First-principles data

Compound  Symmetry  System  experiment  Method  Volume [Å³/atom]
GdRuGa3  Pm-3m  -  -  PBE+U  18.1
BaI2  Fm-3m  -  BaI2 (Pnma): volume = 42.18 Å³/atom (diffraction)  GGA-PBE  48.6
Ru5Cu3  Im-3m  pressure: 6 GPa  -  GGA-PBEsol  12.6
ZrO2  Pca21  -3% biaxial strain in the (001) plane  unstrained ZrO2 (Pca21): volume = 11.28 Å³/atom (diffraction)  rigid-ion Morse (force field)  11.0
ordered In0.5Ga0.5P0.625As0.375  Cm  -  -  GGA-PBE  24.6
BaNaAgSnSe4  C2  -  -  PET-OMat-S (machine-learned potential)  30.1
Ti5Nb  Pmmm  (010)-plane biaxial strain: -2.4%  -  GGA-PBE  17.4
rock-salt ZrN  -  -  volume = 11.99 Å³/atom (diffraction)  BLYP  12.6
CuAuReCl6  R3  -  -  rev-vdW-DF2  22.3
CaF2-type CoSi2  -  pressure: 15 GPa  CoSi2 (Fm-3m) at ambient pressure: volume = 12.87 Å³/atom (diffraction)  LAK  11.9
ordered LiZn0.25Cd0.75As  P-43m  pressure: 2 GPa  -  PBE+D3  18.9
SnSi2O6  C222  uniaxial strain ε = +2% along [010]  -  GGA-PBEsol  16.3
O3-NaScO2  R-3m  +1.5% biaxial strain in the (0001) plane  unstrained NaScO2 (R-3m): volume = 11.77 Å³/atom (diffraction)  GGA-PBEsol  11.9
TiN  -  -  volume = 9.51 Å³/atom (diffraction)  RPBE  9.8
BaSrHfSnO6  F-43m  -  -  GGA-PBEsol  13.8
ScIn2GaO6  R3  +2.4% biaxial strain in the (0001) plane  -  MACE-MPA-0 (machine-learned potential)  12.4